tellurantimony (diantimony tritelluride); r²SCAN+D4; atomic volume: 33.1 A^3/atom [observed: volume = 31.97 Å³/atom (302 K, diffraction)]
ordered Hf0.5Zr1.5N (Amm2, No. 38); DFT (r2SCAN) (remark: 48% if the elements aren't told apart); area fraction of the dominant facet family in the Wulff shape: 25 %